compound, space group, measured, functional, volume [Å³/atom]
ScMg2Al, F-43m, -, r²SCAN, 20.3
juangodoyite Na2Cu(CO3)2, P21/c, volume = 11.61 Å³/atom (diffraction), r²SCAN+rVV10, 11.3
orthorhombic TiSnSb, Fddd, volume = 21.56 Å³/atom (diffraction), GGA-PBEsol, 21.1
tetragonal ScRhAu2, P4/mmm, -, r²SCAN, 16.6
hexagonal PrRhIn, P-62m, -, r²SCAN, 22.7
Cu2MnAl Heusler alloy, Fm-3m, volume = 13.17 Å³/atom (diffraction), r²SCAN, 12.9
CsNbN2, Fd-3m, -, r²SCAN, 22.0
Ni3In2S2 shandite, -, -, r²SCAN, 16.2
NaGeSbO5, C2/c, volume = 12.21 Å³/atom (diffraction), r²SCAN, 12.3
LaZnIn, P63/mmc, -, r²SCAN, 26.1
delafossite YCuO2, R-3m, -, r²SCAN+U, 15.3
tetragonal ordered SrBr1.6Cl0.4, P4/n, -, r²SCAN, 31.1
monoclinic FeSiO3, C2/c, "FeSiO3 (Pbca): volume = 10.94 Å³/atom (297 K, diffraction)", HSE, 11.3
NdSb, P4/mmm, NdSb (Fm-3m): volume = 31.54 Å³/atom (diffraction), r²SCAN+rVV10, 28.6
tetragonal Mg14ZnMnO16, P4/mmm, -, r²SCAN+U, 9.4
rhombohedral CaMnTi8(PO4)12, R-3, -, r²SCAN+U, 12.8